crystal  symmetry  system  method  remark  result  experimental value
FeNi5O6  No. 12  -  SevenNet-0 (machine-learned potential)  not the ground state  softest optical mode frequency at q = 0 (negative if unstable) 120.9 1/cm  -
ordered Mg0.5Zn0.5O  No. 156  +2% biaxial strain in the (0001) plane  r²SCAN  -  ΔE vs. the undeformed cell 5.655 meV atom⁻¹; average in-plane normal stress (+ tensile, − compressive) 3.660 GPa  -
Lu3Cr2Si3  No. 63  -  GGA-PBE  -  ΔEf -0.54 eV per atom  -
AgCu2Ni  No. 216  -  GGA-PBE  -  crystallographic density Dx 9.243 g/cm3; ⟨dNN⟩ 2.578 Å; unit cell dimension a 5.954 Å; avg. NN distance at the Ni site (8 neighbors) 2.578 Å  -
Sr2AlNbO6  No. 123  -  GGA-PBE  -  Hill shear modulus 106.0 GPa; E_Hill 261.5 GPa; second-order elastic constant C11 325.5 GPa; second-order elastic constant C12 92.96 GPa; second-order elastic constant C13 95.34 GPa  -
ordered Cd0.2Hg0.2Zn0.6S  No. 160  +1.6% biaxial strain in the (0001) plane  HSEsol  -  calculated electronic band gap 1.67 eV  -
Sc3GaB  No. 221  at 6 GPa  GGA-PBEsol  -  D(E) averaged from about 0.2 eV below to about 0.2 eV above EF 1.169 states/eV per atom  -
SnMoSe4  No. 164  at 2 GPa  PBE+D3(BJ)  -  cell volume per atom 21.2 Å3/atom  -
ordered MoS0.5Se1.5  No. 31  -1.6% biaxial strain in the (001) plane  rev-vdW-DF2  doubtful  conduction-band effective mass 0.51 m0  -
rhombohedral SbI3  No. 148  at 2 GPa  PBE+D3(BJ)  -  cell volume per atom 36.2 Å3/atom  SbI3 (R-3) at ambient pressure: volume 42.20 Å³/atom (diffraction)
Mg3Zn5O8  Pm  Pm order with 42% unlike pairs  PBE0  -  calculated direct gap Eg,dir 4.116 eV  -
CuZn  No. 221  on the lattice of AuZn  GGA-PBEsol  -  compression modulus 35 GPa  unstrained CuZn (Pm-3m): bulk modulus 116.2 GPa (from measured elastic constants)
Ni2AuPb  No. 225  -  BLYP  -  ΔEf 0.17 eV per atom  -
InPbSi  P63/mmc  -  GGA-PBE  -  ΔEf 0.38 eV per atom  -
CuGaO2  No. 156  -  GGA-PBE  -  unit cell dimension a 3.241 Å; unit cell dimension c 5.508 Å; crystallographic density Dx 5.477 g/cm3; ⟨dNN⟩ 1.923 Å  CuGaO2 (R-3m): density 6.034 g/cm³ (X-ray)
PdNi3SiGe3  No. 6  +2.4% uniaxial strain along [100]  PW91  -  D(E) averaged from about 0.2 eV below to about 0.2 eV above EF 0.311 states/eV per atom  -
CdZn2S3  P3m1  on the lattice of CdZn2Se3  Stillinger-Weber (force field)  -  second-order elastic constant C44 32.84 GPa  -
Sc2InAl3Mg3O12  No. 8  +1% biaxial strain in the (001) plane  r²SCAN  -  unit cell dimension a 5.696 Å; cell length b 9.865 Å; unit cell dimension c 8.456 Å; crystallographic density Dx 3.949 g/cm3; ⟨dNN⟩ 1.932 Å; minimum first-shell coordination distance d_min of O 1.835 Å  -
ordered In0.5GaAl0.5S3  No. 146  -  SevenNet-l3i5 (machine-learned potential)  -  cell volume per atom 19.5 Å3/atom  -
Sr2ZnMoO6  Fm-3m  at 2 GPa  optB88-vdW  -  calculated electronic band gap 2.04 eV  Sr2ZnMoO6 (I4/m) at ambient pressure: band gap 2.7 eV (powder, diffuse reflectance)
Hg5S3Se2  R3m  -  DFT-LDA  -  ΔEf -0.24 eV per atom  -
In2AlP3  No. 119  -  GFN1-xTB (tight binding)  -  second-order elastic constant C44 35.61 GPa; VRH Poisson's ratio 0.325; Vickers hardness (empirical model) 4.204 GPa; longitudinal wave speed cL in a polycrystal 5.218 km s⁻¹; shear sound speed (polycrystalline) 2.659 km s⁻¹; Debye temperature (elastic) 305.1 K  -
TaVSe5  No. 6  -  GGA-PBEsol  -  net magnetization 0.10 Bohr magnetons per atom  -
ordered Sn0.375Si0.625  No. 215  -2.4% uniaxial strain along [111]  GGA-PBEsol  -  ΔE vs. the undeformed cell 5.635 meV atom⁻¹; uniaxial stress (tension positive) -2.987 GPa  -
LaNiGa  No. 14  -  GGA-PBE  -  ΔEf -0.59 eV per atom  -
Sn3V2O8  -  sheet, +3.6% biaxial strain in its plane  r2SCAN+rVV10  -  valence band maximum below the vacuum level 5.93 eV  -
LaYAl2O6  No. 44  +1.5% biaxial strain in the (001) plane  DFT-LDA  -  calculated direct gap Eg,dir 4.171 eV  -
HfSnS4  -  sheet  HSEsol  -  valence band maximum below the vacuum level 7.14 eV  -
cubic GaSb  -  -  PET-OMat-S (machine-learned potential)  -  cell volume per atom 30.0 Å3/atom  -
W3HfS8  No. 187  -1% biaxial strain in the (0001) plane  PBE+D3(BJ)  -  cell volume per atom 17.9 Å3/atom  -
FeCl2  -  sheet, on the lattice of MgCl2  AM05  -  work function Φ 5.45 eV  -
WTeO6  No. 51  -  GGA-PBEsol  -  cell volume per atom 13.6 Å3/atom  -